At the GLLB-SC level, BaSnHf2O6 in P4/mmm (at 5 GPa) shows a theoretical lowest direct band-gap energy E_dir of 5.249 eV.
According to DFT-HSE06, a sheet of BePO3 has a theoretical lowest direct band-gap energy E_dir of 5.378 eV.
According to r2SCAN+rVV10, a 2D sheet of GeSb2Se2Te2 has a theoretical lowest direct band-gap energy E_dir of 0.681 eV.
According to PBE0@PBE, Ca4CCl4 in I4/mmm has a theoretical lowest direct band-gap energy E_dir of 2.373 eV.
According to DFT-PBE, Sc2InGaO6 in R3 (-2.25% biaxial strain in the (10-10) plane, other dimensions held) has a theoretical lowest direct band-gap energy E_dir of 3.437 eV.
At the DFT-r2SCAN level, rock-salt magnesium telluride ((001) biaxial strain, ε_∥ = +1.5%, ε_⊥ = 0) shows a theoretical lowest direct band-gap energy E_dir of 2.706 eV. Experiment gives unstrained MgTe (zincblende, F-43m) a band gap of 3.4 eV (direct, low temperature).
According to DFT-PBE, PbTiO2S in Pmm2 has a theoretical lowest direct band-gap energy E_dir of 0.821 eV.
At the rev-vdW-DF2 level, ilmenite-type MgSnO3 in R-3 shows a theoretical lowest direct band-gap energy E_dir of 2.847 eV.
At the DFT-r2SCAN level, ordered Sn0.125Si0.375Ge0.5 in R3m ((0001) in-plane biaxial strain of -0.75%) (remark: doubtful: the gap is so narrow that the bands may be crossed or inverted) shows a theoretical lowest direct band-gap energy E_dir of 0.090 eV.
According to PBE0@PBE, MgZn5O6 in P-4m2 (-1.5% uniaxial strain along [100]) has a theoretical lowest direct band-gap energy E_dir of 3.360 eV.
According to DFT-r2SCAN, a sheet of CdF2 has a theoretical lowest direct band-gap energy E_dir of 4.572 eV.
According to DFT-PBE, Mg5HgSTe5 in Cm has a theoretical lowest direct band-gap energy E_dir of 1.590 eV.
According to HSE06@PBE, HfZrO4 in Pmmn (-2% biaxial strain in the (001) plane) has a theoretical lowest direct band-gap energy E_dir of 6.442 eV.
According to LDA (VWN), Cd2HgS2Se in Imm2 (remark: doubtful: the gap is so narrow that the bands may be crossed or inverted) has a theoretical lowest direct band-gap energy E_dir of 0.075 eV.
At the PBE+rVV10L level, MoSSe in P3m1 ((0001) in-plane biaxial strain of -3%) shows a theoretical lowest direct band-gap energy E_dir of 1.089 eV.
At the GFN1-xTB (tight binding) level, GeSi2 in Imm2 (+0.8% biaxial strain in the (001) plane) shows a theoretical lowest direct band-gap energy E_dir of 0.684 eV.
At the LAK level, ordered Ge0.5Si2.5N4 in Pm shows a theoretical lowest direct band-gap energy E_dir of 5.184 eV.
At the PBE0@PBE level, HgZn3S4 in P3m1 (+1% biaxial strain in the (10-10) plane) shows a theoretical lowest direct band-gap energy E_dir of 2.555 eV.
At the DFT-PBE level, Cs2CuBiF6 in P4/mmm (remark: doubtful: the gap is so narrow that the bands may be crossed or inverted) shows a theoretical lowest direct band-gap energy E_dir of 0.078 eV.
At the PBE+D3(BJ) level, InGa3Te2Se2 in P3m1 shows a theoretical lowest direct band-gap energy E_dir of 0.293 eV.
At the PBEsol+D3 level, Bi2S3 (bismuth sulfide) in C2/m shows a theoretical lowest direct band-gap energy E_dir of 1.122 eV. In experiments on Bi2S3 (Pnma), the smallest direct gap is 1.7 eV (electrodeposited film).
At the HSE03 level, PbSe in Cmcm shows a theoretical lowest direct band-gap energy E_dir of 1.170 eV. In experiments on PbSe (rocksalt, Fm-3m), the smallest direct gap is 0.29 eV (300 K).
According to DFT-PBE, Pb2HfZrO6 in Pmm2 has a theoretical lowest direct band-gap energy E_dir of 2.462 eV.
At the DFT-PBEsol level, wurtzite GaN in P63mc shows a theoretical lowest direct band-gap energy E_dir of 1.668 eV. Experimentally, GaN (P63mc) has a band gap of 3.4 eV (wurtzite, optical).
At the GW (G₀W₀@PBE) level, cubic strontium zirconate (at 7.5 GPa) shows a theoretical lowest direct band-gap energy E_dir of 5.287 eV.
At the DFT-PBE level, a 2D sheet of TaReS2Se2 shows a theoretical lowest direct band-gap energy E_dir of 1.422 eV.
According to GW (G₀W₀@PBE), cubic perovskite barium zirconate (relaxed from P4mm) has a theoretical lowest direct band-gap energy E_dir of 4.852 eV. As measured, it has a smallest direct gap of 4.86 eV (cubic perovskite, UV-visible transmittance).
According to GW (G₀W₀@PBE), ordered Hf0.5Zr0.25Ti0.25S2 in P2/m (uniaxial ε_[010] = +4.5%, ε_⊥ = 0) has a theoretical lowest direct band-gap energy E_dir of 1.458 eV.
According to WC, Cs2LiSbCl6 in Fm-3m (at 4 GPa) has a theoretical lowest direct band-gap energy E_dir of 3.320 eV.
According to HSE06@PBE, AlNbO4 (aluminum niobate) in P2_1/c (at 6 GPa) has a theoretical lowest direct band-gap energy E_dir of 4.283 eV.
According to PBE+D2, SnSiSe2F2 in Pmn21 (on the lattice of SnSiS2F2) has a theoretical lowest direct band-gap energy E_dir of 1.040 eV.
According to GW (G₀W₀@PBE), ordered Cd0.5Hg0.5Br2 in P-4m2 ((001) biaxial strain, ε_∥ = +1.5%, ε_⊥ = 0) has a theoretical lowest direct band-gap energy E_dir of 3.189 eV.